DFT results

Calculations on the Ce-Sn compound CeSn3 (Pm-3m) with r²SCAN+rVV10 yield a volume of 25.9 Å³ per atom. Measurements on CeSn3 (Pm-3m) find a volume of 26.14 Å³/atom (diffraction).
With r²SCAN+rVV10, we obtain for pyrite-type palladium diantimonide a volume of 22.9 Å³ per atom. In experiments on PdSb2 (Pa-3), the volume is 22.51 Å³/atom (diffraction).
Calculations on MgCdGe2P4 (I-4) with DFT (r2SCAN) yield a volume of 22.2 Å³ per atom.
With r²SCAN+rVV10, we obtain for In2GeS (I-42d) a volume of 27.4 Å³ per atom.
With r²SCAN0, we obtain for Y8MnAl7O24 (P-1) a volume of 10.2 Å³ per atom.
With r²SCAN+rVV10, we obtain for PtIn7As8S32 (C2) a volume of 25.1 Å³ per atom.
Calculations on Sc32O8N24H (Fmm2) (spin-restricted) with DFT (r2SCAN) yield a volume of 11.1 Å³ per atom.
Calculations on TaCd8Zn7Si16P32 (I-4) with DFT (r2SCAN) yield a volume of 20.2 Å³ per atom.
With r²SCAN+rVV10, we obtain for cesium gold tin sulfide (CsAuSnS3) (C2/m) a volume of 30.2 Å³ per atom.
With DFT (r2SCAN), we obtain for Cu5As2 (Ibam) a volume of 13.4 Å³ per atom. In experiments on it, the volume is 13.57 Å³/atom (diffraction).
With DFT (r2SCAN), we obtain for ZnGaPS (Pmn21) a volume of 20.0 Å³ per atom.
With r²SCAN+rVV10, we obtain for Bi2TeS2 (Pnma) a volume of 29.9 Å³ per atom.
Calculations on Li3Nb6O11 (P-3m1) with DFT (r2SCAN) yield a volume of 11.6 Å³ per atom.
With r²SCAN+rVV10, we obtain for Ba8AuSb5 (I-4) a volume of 40.2 Å³ per atom.
With DFT (r2SCAN), we obtain for perovskite lanthanum lutetium oxide a volume of 14.6 Å³ per atom.
With hybrid DFT (HSE06), we obtain for thorium germanate (ThGeO4) (I41/amd) a volume of 14.3 Å³ per atom. As measured, ThGeO4 (I41/amd) has a volume of 14.24 Å³/atom (diffraction).
Calculations on NiAsO3 (P-31m) with r²SCAN+U yield a volume of 12.6 Å³ per atom.
With hybrid DFT (HSE06), we obtain for Bi3In5S12 (P-1) a volume of 23.4 Å³ per atom.
Calculations on Ta4BeAl (I422) with r²SCAN+rVV10 yield a volume of 15.8 Å³ per atom.
Calculations on NiAs-type platinum monobismuthide (P63/mmc) with DFT (r2SCAN) yield a volume of 23.0 Å³ per atom. As measured, it has a volume of 22.13 Å³/atom (diffraction).
With DFT (r2SCAN), we obtain for the Zr-Rh compound Zr2Rh (I4/mmm) a volume of 19.3 Å³ per atom.
With r²SCAN+rVV10, we obtain for K2TeBr2Cl4 (P21/c) a volume of 30.0 Å³ per atom.
Calculations on strontium gadolinium oxide (SrGd2O4) (Pnma) with hybrid DFT (HSE06) yield a volume of 15.2 Å³ per atom. As measured, it has a volume of 15.12 Å³/atom (diffraction).
With DFT (r2SCAN), we obtain for chromium boride (Cr3B4) (Immm) a volume of 8.2 Å³ per atom. When Cr3B4 (Immm) is measured, the volume is 8.20 Å³/atom (diffraction).
Calculations on La2C2Cl (C2/c) with r²SCAN+rVV10 yield a volume of 20.7 Å³ per atom.
Calculations on magnesium zinc telluride (MgZn3Te4) (Pmn21) with r²SCAN+rVV10 yield a volume of 29.5 Å³ per atom.
With r²SCAN+rVV10, we obtain for the Y-Ga compound YGa (R-3m) a volume of 25.2 Å³ per atom. As measured, YGa (Cmcm) has a volume of 23.79 Å³/atom (diffraction).
With r²SCAN+rVV10, we obtain for calcium indium bromide (CaInBr3) (Cmcm) a volume of 31.7 Å³ per atom.
Calculations on MgGa2GeN4 (Pmn21) with r²SCAN+rVV10 yield a volume of 11.5 Å³ per atom.
Calculations on AcMgGa2 (Pnma) with DFT (PBEsol) yield a volume of 24.5 Å³ per atom.
With r²SCAN+rVV10, we obtain for the Sr-In-Al compound Sr3In3Al (C2/m) a volume of 31.9 Å³ per atom.
Calculations on Sb4SiTe7 (P-3m1) with r²SCAN+D4 yield a volume of 31.5 Å³ per atom.